| compound | space group | case | theory | calculated minimum vertical band gap [eV] | observed |
|---|---|---|---|---|---|
| monoclinic As1 B5 P2 Sb2 | C2, #5 | (100) face, t_film = 7.7 Å | HISS | 0.971 | - |
| monoclinic Ag1 Al1 Cd1 Te3 | Cm, #8 | (010) face, t_film = 11.1 Å | r²SCAN+D4 | 1.798 | - |
| tetragonal Cl4 Cs2 O2 Ru1 | I4/mmm, #139 | (100) face, t_film = 7.2 Å | HISS+SOC | 3.974 | - |
| tetragonal Cd1 Ge1 Se4 Tl2 | I-42m, #121 | - | sX-LDA | 1.003 | band gap 1.71 eV (tetragonal) |
| Ta2W2O11 | R-3m | sheet, 1 layer | HISS | 5.226 | - |
| trigonal Co1 H6 Li1 Na2 | P-3m1, #164 | - | HISS | 5.028 | - |
| tetragonal Al2 In1 P2 Sb1 | I-4m2, #119 | (100) face, t_film = 4.1 Å | GW (G0W0@r²SCAN) | 3.099 | - |
| BiGaO3 | R-3 | (11-20) surface, 5.2 Å film | PBEsol | 3.086 | - |
| monoclinic Ge2 Si3 | C2/c, #15 | (001) face, H-terminated 9.3 Å slab | r²SCAN | 2.099 | - |
| orthorhombic S1 Se1 W1 | Pnnm, #58 | nanosheet, number of layers: 3 | r²SCAN+D3(BJ) | 1.673 | S1 Se1 W1 (alloy, P63/mmc): optical gap 1.77 eV (1 layer, micro-photoluminescence peak) |
| tetragonal At1 F1 Pb1 | P4/nmm, #129 | - | MGGAC | 2.100 | - |
| trigonal Ca1 O2 Zn1 | P3_121, #152 | (10-10) face, t_film = 6.3 Å | HISS | 4.432 | - |
| CaLa2ZrO6 | P21/c | (010) surface, 12.0 Å film | r²SCAN+D3(BJ)-ATM | 3.940 | - |
| BeZnS2 | - | (11-20) film, about 7 Å thick ({110} on the underlying cubic axes), with Se for the outermost S | HSE03 | 4.145 | - |
| rhombohedral Ga1 Hg1 Sb1 Te1 | R3m, #160 | (11-20) face, t_film = 8.9 Å | N12-SX | 1.484 | - |
| SrAu2SiSe4 | I222 | - | SCAN+rVV10 | 1.596 | - |